[Tersoff (force field)] wurtzite GaN (P63mc), +4.5% biaxial strain in the (0001) plane: volume per atom = 12.1 Å³/atom [experimental value: unstrained GaN (P63mc): volume 11.52 Å³/atom (diffraction)]
[PBE+U] orthorhombic CsSrVO₄ (P2₁2₁2₁): lattice parameter a = 5.970 Å, b lattice parameter = 8.125 Å, unit-cell parameter c = 10.95 Å
[PBE] orthorhombic Hf₃O₈ (Cmmm) (remark: doubtful): b lattice parameter = 11.20 Å
[MACE-MPA-0 (machine-learned potential)] cubic CSiO₄ (F4̄3m): K_0 = 184 GPa
[PBEsol] orthorhombic PbZn₂Se₃ (Immm), at the lattice parameters of HgZn₂Se₃: DOS within ~0.2 eV of E_F = 0.170 states/eV per atom
[PBEsol] rhombohedral ZrTa₆C₇ (R3̄m), uniaxial [0001] strain of +2%: DOS within ~0.4 eV of E_F = 0.301 states/eV per atom, strain energy E_s = 6.493 meV atom⁻¹, applied uniaxial stress (σ > 0 for tension) = 9.259 GPa
[PBE] orthorhombic Zn₃Au₃Si₂ (Pmmm), 8 GPa: volume per atom = 15.2 Å³/atom
[SevenNet-l3i5 (machine-learned potential)] low cristobalite (silicon(IV) oxide), 12 GPa: volume per atom = 10.8 Å³/atom [experimental value: SiO2 (P41212) at ambient pressure: volume 14.27 Å³/atom (296 K, diffraction)]
[PET-OMat-S (machine-learned potential)] InGaN2 (Cm), -1.5% uniaxial strain along [001]: volume per atom = 13.6 Å³/atom
[r2SCAN] monoclinic InAlB₂N₄ (Pm), +3% equibiaxial strain in (010): volume per atom = 10.8 Å³/atom
[PBE] monoclinic HfRu₂IrO₈ (C2/m), uniaxial [100] strain of +2.4%: longest center-to-vertex distance in the Ir coordination polyhedron = 2.041 Å, mean lateral strain ε_lat = -0.964 %
[PBEsol] Al₅Ga₃Te₄Se₄, 2D form, under an in-plane biaxial strain of +1.6%: computed band gap E_g = 1.36 eV